Computed values

Ba3Sr3P3I2Cl (Cm) by PBEsol => GH 16.74 GPa, VRH Young's modulus 42.39 GPa, highest Gamma-point phonon wavenumber of the calculated cell 234.3 cm-1, mixing energy relative to BaSrPCl and BaSrPI in the R3m structure 13.9 meV per atom, Poisson's ratio (Hill) 0.266, aggregate compressional wave velocity VP 3.526 km/s
NaAgAl2S2Te2 (C2) by PBEsol => GH 15.43 GPa, VRH Young's modulus 40.63 GPa, highest Gamma-point phonon wavenumber of the calculated cell 424.1 cm-1, Poisson's ratio (Hill) 0.317, aggregate compressional wave velocity VP 3.743 km/s, S-wave velocity of the polycrystalline material 1.940 km/s
CuAu-ordered GaAs0.5Sb0.5 (P-4m2) by PET-OMAD-S (machine-learned potential) => GH 32.72 GPa, VRH Young's modulus 81.60 GPa, elastic modulus C11 101.8 GPa, elastic modulus C12 19.75 GPa, elastic modulus C13 39.42 GPa, elastic modulus C33 82.86 GPa
GaGe2Sb (I-42d) by PET-OMat-S (machine-learned potential) => GH 27.87 GPa, VRH Young's modulus 69.38 GPa, elastic modulus C11 70.60 GPa, elastic modulus C12 32.25 GPa, elastic modulus C13 32.48 GPa, elastic modulus C33 71.87 GPa
ZnAlBO4 (I-4) by PBEsol => GH 65.75 GPa, VRH Young's modulus 172.6 GPa, elastic modulus C11 239.0 GPa, elastic modulus C12 111.3 GPa, elastic modulus C13 125.1 GPa
Ga3InNAs3 (Pmm2) by PET-OMat-S (machine-learned potential) => GH 36.49 GPa, VRH Young's modulus 93.05 GPa, Poisson's ratio (Hill) 0.275, calculated Vickers hardness (empirical relation) 5.510 GPa, aggregate compressional wave velocity VP 4.649 km/s, S-wave velocity of the polycrystalline material 2.590 km/s
beta-Ti3Au (Pm-3n) by PET-OMAD-S (machine-learned potential) => GH 75.35 GPa, VRH Young's modulus 190.6 GPa, elastic modulus C11 240.5 GPa, elastic modulus C12 82.31 GPa, elastic modulus C44 72.93 GPa, Poisson's ratio (Hill) 0.265
ordered AlP0.6As0.4 (R3m) by PET-OMat-S (machine-learned potential) => GH 43.81 GPa, VRH Young's modulus 110.2 GPa, elastic modulus C11 141.9 GPa, elastic modulus C12 46.63 GPa, elastic modulus C13 37.68 GPa, elastic modulus C33 152.1 GPa
Zr6ScGa2N3 (C2/m) by MACE-MPA-0 (machine-learned potential) => GH 51.29 GPa, VRH Young's modulus 133.4 GPa, Poisson's ratio (Hill) 0.301, aggregate compressional wave velocity VP 5.309 km/s, S-wave velocity of the polycrystalline material 2.834 km/s, elastic-constant Debye temperature TD 368.2 K
ordered AgInS0.5Se1.5 (C2) by PBEsol => GH 14.69 GPa, VRH Young's modulus 40.34 GPa, Poisson's ratio (Hill) 0.373, aggregate compressional wave velocity VP 3.591 km/s, S-wave velocity of the polycrystalline material 1.615 km/s, elastic-constant Debye temperature TD 182.3 K
HfTiAg (P4/nmm) by MACE-MPA-0 (machine-learned potential) => GH 36.32 GPa, VRH Young's modulus 98.02 GPa, elastic modulus C11 124.0 GPa, elastic modulus C12 94.16 GPa, elastic modulus C13 95.73 GPa, elastic modulus C33 170.4 GPa
CsLiSnBr2Cl4 (C2) by MACE-MPA-0+D3(BJ) (machine-learned potential) => GH 3.82 GPa, VRH Young's modulus 10.29 GPa, highest Gamma-point phonon wavenumber of the calculated cell 306.1 cm-1, mixing energy relative to CsLiSnCl6 and CsLiSnBr6 in the P312 structure 0.104 meV per atom, Poisson's ratio (Hill) 0.346, aggregate compressional wave velocity VP 2.282 km/s
TaMo3Ni2 (Fmm2) by SevenNet-l3i5 (machine-learned potential) => GH 37.19 GPa, VRH Young's modulus 105.4 GPa, Poisson's ratio (Hill) 0.418, aggregate compressional wave velocity VP 4.852 km/s, S-wave velocity of the polycrystalline material 1.825 km/s, elastic-constant Debye temperature TD 252.7 K
NaLaIn2Br6 (R3) by PET-OMAD-S (machine-learned potential) => GH 5.95 GPa, VRH Young's modulus 16.14 GPa, elastic modulus C11 28.44 GPa, elastic modulus C12 19.01 GPa, elastic modulus C13 13.75 GPa, elastic modulus C33 21.83 GPa
RbAlSi (P-6m2) by PET-MAD-S 1.6 (machine-learned potential) => GH 25.03 GPa, VRH Young's modulus 60.93 GPa, elastic modulus C11 108.4 GPa, elastic modulus C12 32.44 GPa, elastic modulus C13 6.39 GPa, elastic modulus C33 49.62 GPa
BaSrZn2SiGa (P3m1) by PBEsol => GH 24.45 GPa, VRH Young's modulus 62.20 GPa, elastic modulus C11 86.26 GPa, elastic modulus C12 39.34 GPa, elastic modulus C13 26.80 GPa, elastic modulus C33 61.08 GPa
Al3P2Sb (Imm2) by PET-OMAD-S (machine-learned potential) => GH 36.68 GPa, VRH Young's modulus 93.65 GPa, Poisson's ratio (Hill) 0.277, calculated Vickers hardness (empirical relation) 5.538 GPa, aggregate compressional wave velocity VP 6.099 km/s, S-wave velocity of the polycrystalline material 3.389 km/s
ordered Mg1.5Zn0.5TiO4 (R-3m) by rigid-ion Morse (force field) => GH 77.35 GPa, VRH Young's modulus 200.0 GPa, elastic modulus C11 278.8 GPa, elastic modulus C12 111.0 GPa, elastic modulus C13 92.66 GPa, elastic modulus C33 299.2 GPa
monoclinic HfO2 (P2_1/c) by r²SCAN => GH 107.2 GPa, VRH Young's modulus 275.4 GPa, Poisson's ratio (Hill) 0.284, aggregate compressional wave velocity VP 5.893 km/s, S-wave velocity of the polycrystalline material 3.236 km/s; vs lab value: shear modulus = 109.2 GPa (powder, sonic resonance at room temperature), Young's modulus = 283.6 GPa (powder, sonic resonance at room temperature); HfO2 (phase not stated): Poisson's ratio = 0.2
ordered In0.75Ga0.25Sb0.25As0.75 (Amm2) by PBEsol => GH 27.22 GPa, VRH Young's modulus 69.97 GPa, Poisson's ratio (Hill) 0.285, calculated Vickers hardness (empirical relation) 4.110 GPa, aggregate compressional wave velocity VP 4.029 km/s, S-wave velocity of the polycrystalline material 2.208 km/s
K2Al2Po3Te (Fmm2) by PET-MAD-S 1.6 (machine-learned potential) => GH 13.48 GPa, VRH Young's modulus 33.09 GPa, highest Gamma-point phonon wavenumber of the calculated cell 327.2 cm-1, Poisson's ratio (Hill) 0.227, aggregate compressional wave velocity VP 2.674 km/s, S-wave velocity of the polycrystalline material 1.589 km/s
Fe3Ni5 (P2/m) by PET-OMat-S (machine-learned potential) => GH 79.40 GPa, VRH Young's modulus 205.1 GPa, highest Gamma-point phonon wavenumber of the calculated cell 281.6 cm-1, Poisson's ratio (Hill) 0.292, aggregate compressional wave velocity VP 5.600 km/s, S-wave velocity of the polycrystalline material 3.037 km/s
In3AlGa2P5Bi (Cm) by PBEsol => GH 32.89 GPa, VRH Young's modulus 84.53 GPa, highest Gamma-point phonon wavenumber of the calculated cell 405.6 cm-1, mixing energy relative to In3Al3P5Bi and In3Ga3P5Bi in the Cm structure -9.649 meV per atom, Poisson's ratio (Hill) 0.285, aggregate compressional wave velocity VP 4.698 km/s
SiGe3S4Se4 (P1) by rVV10 => GH 7.91 GPa, VRH Young's modulus 20.65 GPa, highest Gamma-point phonon wavenumber of the calculated cell 494.1 cm-1, mixing energy relative to SiSSe and GeSSe in the P21/c structure 0.683 meV per atom, Poisson's ratio (Hill) 0.305